Simulation summary

Formula	Symmetry	System	Theory	Remark	Result	experiment
SnSSe	#8	free-standing 2D crystal, 1-layer slab	HSE06@PBE	doubtful	E$_{vac}$ − E$_{VBM}$ 6.7 eV	-
ordered CdS$_{0.5}$Se$_{0.25}$Te$_{0.25}$	#8	-	HSE06@PBE	-	computed minimum vertical band gap 1.179 eV	-
NiCo	#166	neutral cobalt vacancy (VCo), 32-atom host supercell	PBEsol	-	electronic DOS in a window of about ±0.4 eV centered on the Fermi energy 1.176 states/eV per atom; spin polarisation in the vicinity of the Fermi level -67.75 %; total magnetization of the cell 35.74 Bohr magnetons; maximum local spin moment 1.779 Bohr magnetons	-
cobalt disilicide	#166	palladium substitutional on cobalt (PdCo), -1% (111) epitaxial strain, dopant fraction 1/8	SCAN	-	electronic DOS in a window of about ±0.4 eV centered on the Fermi energy 0.293 states/eV per atom	-
LuCu5	F-43m	neutral Cu vacancy (16-fold site), 24-atom cell, Lu-rich	PBE	-	defect formation energy 0.9 eV	-
Ru$_2$Ba$_3$KO$_9$	#194	neutral oxygen self-interstitial (O$_{i}$), 30-atom host supercell	PBE	-	maximum host-atom displacement Δr$_{max}$ 1.813 Å	-
InGaSe2	P-3m1	sheet, 1 layer	HSE06@PBE	doubtful	E$_{vac}$ − E$_{VBM}$ 6.5 eV	-
trirubidium arsenide	#194	-	SCAN	doubtful	electronic DOS in a window of about ±0.4 eV centered on the Fermi energy 0.085 states/eV per atom	-
Ni$_3$Pd$_2$PtSi$_3$(010)	#38	21.3 Å thin film	PBE	-	mean NN distance 2.364 Å; distance between the top and bottom atomic planes of the slab 19.90 Å; min. internuclear distance 2.300 Å	-
ReMoS$_4$	#6	free-standing 2D crystal, number of layers: 2	WC	-	electronic DOS in a window of about ±0.2 eV centered on the Fermi energy 0.480 states/eV per atom	-
ordered Hf$_{0.5}$Ti$_{0.5}$NCl	#11	-	PET-MAD-S 1.6+D3(BJ) (machine-learned potential)	-	volume per atom 18 Å³ per atom	-
aluminium(110)	#225	8.5 Å thin film	EAM (force field)	-	surface energy σ 1.0 J/m^2	Al (Fm-3m): mean surface energy 0.98 J/m² (crystal-vapor)
4H-SnS2	P63mc	sheet, 3 layers	PBEsol+D3	-	orientationally averaged effective hole mass (harmonic average) 1.660 m₀	-
MnBi2Se4	P-1	-	r2SCAN	not the ground state	maximum local spin moment 4.323 Bohr magnetons	MnBi2Se4 (C2/m): ordered moment 3.45 μB (single crystal, for Mn, 4.2 K, single-crystal neutron diffraction)
β-Si3N4	P63/m	Ge substituting for Si, 1 in 12	HSE06@PBE	-	computed max. energy gap near E$_F$ 5.493 eV; computed ε(lowest unoccupied) − ε(highest occupied) 5.493 eV	undoped Si3N4 (amorphous): band gap 5.0 eV (approximate value)
Al$_2$CaSi$_2$(11-20)	#164	4.2 Å thin film	LDA	-	electron affinity (EA) 3.8 eV	-